{"compound": "CaPdAgSn2", "space_group": "F222", "system": "F222 order", "method": "optB88-vdW", "remark": "doubtful: it includes the strain energy of another functional's geometry", "ΔE_f [eV atom⁻¹]": -0.42}
{"compound": "PtI2Br", "space_group": "C2/c", "system": "+1% biaxial strain in the (001) plane", "method": "HSE", "computed lowest direct band-gap energy E_dir [eV]": 1.073}
{"compound": "Ti₅NbIr₆", "space_group": "Immm", "system": "using the Ti₅NbCo₆ cell parameters", "method": "rVV10", "computed band gap E_g [eV]": 0.00}
{"compound": "RhCo₄", "space_group": "I4/m", "method": "DFT-LDA", "magnetic moment [μ_B/atom]": 1.47}
{"compound": "C₁₆H₁₁ClO", "space_group": "P1", "method": "HSE06+D3(BJ)", "computed lowest direct band-gap energy E_dir [eV]": 3.047, "directionally averaged hole effective mass (harmonic mean) [m0]": 2.583}
{"compound": "Co3GaC", "space_group": "Pm-3m", "method": "AM05", "ΔE_f [eV atom⁻¹]": -0.19}
{"compound": "CaK₂Se₂", "space_group": "P3̄m1", "method": "GLLB-SC", "average electron effective mass [m0]": 0.32}
{"compound": "Li₂SrAsP", "space_group": "I4mm", "method": "GGA-PBEsol", "computed band gap E_g [eV]": 0.00}
{"compound": "Y₅CSe₄", "space_group": "I4/m", "method": "GGA-PBEsol", "ΔE_f [eV atom⁻¹]": -1.62}
{"compound": "PtBiS", "space_group": "P2₁3", "method": "GGA-PBEsol", "ΔE_f [eV atom⁻¹]": -0.36}
{"compound": "CoAuCuBi₃", "space_group": "P3̄m1", "method": "MACE-MPA-0 (machine-learned potential)", "average volume per atom [Å3/atom]": 22.5}
{"compound": "Cd₄Zn₂S₃Te₃", "space_group": "Cm", "system": "(001) plane strained biaxially by -0.5%", "method": "HSE", "longest center-to-vertex distance in the S coordination polyhedron [Å]": 2.584, "ε_⊥ (normal to the (001) plane) [%]": 0.388}
{"compound": "Hf2GaC", "space_group": "R3m", "method": "GGA-PBEsol", "wavenumber of the lowest-lying optical phonon at the Brillouin zone centre (negative if imaginary) [cm^-1]": 101.2}
{"compound": "Au₄S₃", "space_group": "I4₁/amd", "method": "r²SCAN", "average volume per atom [Å3/atom]": 23.7}
{"compound": "SrLiTeF", "space_group": "P4/nmm", "method": "mBEEF", "remark": "doubtful", "average electron effective mass [m0]": 0.42}
{"compound": "ZnAl₂Se₄ (zinc aluminum selenide)", "space_group": "R3̄m", "system": "+3% (0001) biaxial strain, out-of-plane dimension fixed", "observed": "unstrained ZnAl2Se4 (I-4): band gap = 3.52 eV (13 K, optical energy gap)", "method": "vdW-DF-C09", "computed band gap E_g [eV]": 0.83}